{"compound": "YHBr2", "space_group": "P6_3/mmc", "system": "-1.2% biaxial strain in the (0001) plane", "method": "B3PW91", "calculated E_g [eV]": 4.96}
{"compound": "scandium zirconium aluminum nitride (Sc2ZrAlN)", "space_group": "P4/mmm", "method": "MS2", "volume per atom [Å³ per atom]": 17.2}
{"compound": "CuAgB2S2Se2", "space_group": "C2", "system": "-0.8% biaxial strain in the (010) plane", "method": "DFT (LDA)", "energy relative to the unstrained structure [meV/atom]": 0.850, "half-trace of the in-plane stress tensor (compression negative) [GPa]": -1.088}
{"compound": "Ca3Sn2PbS6", "space_group": "C2/m", "method": "DFT-PBEsol", "volume per atom [Å³ per atom]": 23.5}
{"compound": "β-Ga2O3", "system": "at 5 GPa", "measured": "Ga2O3 (monoclinic beta, C2/m) at ambient pressure: highest zone-centre phonon 766.9 cm⁻¹ (single crystal, 293 K, polarized micro-Raman)", "method": "DFT (r2SCAN)", "remark": "without LO-TO splitting", "highest phonon wavenumber at q = 0 (without LO–TO splitting) [1/cm]": 784}
{"compound": "cesium chloride (CsCl2)", "space_group": "I4/mmm", "method": "r2SCANh", "calculated minimum vertical band gap [eV]": 3.298}
{"compound": "potassium hafnium tungsten oxide (K2HfWO6)", "space_group": "Fm-3m", "method": "hybrid DFT (HSE06)", "formation energy [eV per atom]": -2.58}
{"compound": "ordered Ge0.125Si0.875", "space_group": "P-4m2", "method": "DFT (r2SCAN)", "calculated minimum vertical band gap [eV]": 0.872}